{"compound": "LaAgTiO₄", "space_group": "P4/nmm", "expt.": "volume 13.31 Å³/atom (diffraction)", "method": "r2SCAN+U", "volume [Å3/atom]": 13.4}
{"compound": "MgTi₃N", "space_group": "Pm3̄m", "method": "r²SCAN", "volume [Å3/atom]": 14.6}
{"compound": "TiGe₄O₁₀", "space_group": "P1̄", "method": "r²SCAN", "volume [Å3/atom]": 9.5}
{"compound": "α-gallium nitride", "expt.": "volume 11.52 Å³/atom (diffraction)", "method": "r2SCAN+D4", "volume [Å3/atom]": 11.3}
{"compound": "Na2CaP4O12", "space_group": "P4/nbm", "expt.": "volume 11.83 Å³/atom (diffraction)", "method": "r²SCAN", "volume [Å3/atom]": 12.1}
{"compound": "GeSi2S6", "space_group": "C2/c", "method": "r2SCAN+rVV10", "volume [Å3/atom]": 22.2}
{"compound": "Mn2CoGe", "space_group": "Imm2", "method": "r²SCAN", "volume [Å3/atom]": 13.1}
{"compound": "GaOF", "space_group": "Pmn21", "method": "HSE06", "volume [Å3/atom]": 10.5}
{"compound": "Ga2Al4O9", "space_group": "C2/m", "method": "r²SCAN", "volume [Å3/atom]": 9.7}
{"compound": "Pd₂AgAu", "space_group": "R3m", "method": "r²SCAN", "volume [Å3/atom]": 16.1}
{"compound": "Sr₃Pd₃Cd", "space_group": "Cmcm", "method": "r²SCAN", "volume [Å3/atom]": 26.1}
{"compound": "Li₆In₃Sn", "space_group": "P2₁/m", "method": "r²SCAN", "volume [Å3/atom]": 19.2}
{"compound": "Pt₂AuZn", "space_group": "P4/mmm", "method": "r²SCAN", "volume [Å3/atom]": 15.3}
{"compound": "Sr₂Bi₂O₂S₃", "space_group": "C2/m", "method": "r2SCAN+rVV10", "volume [Å3/atom]": 22.4}
{"compound": "FeZrSbO₆", "space_group": "P2₁/c", "method": "r²SCAN", "volume [Å3/atom]": 11.3}
{"compound": "SrGa₄", "space_group": "I4/mmm", "expt.": "volume 21.22 Å³/atom (120 K, diffraction)", "method": "r²SCAN", "volume [Å3/atom]": 21.0}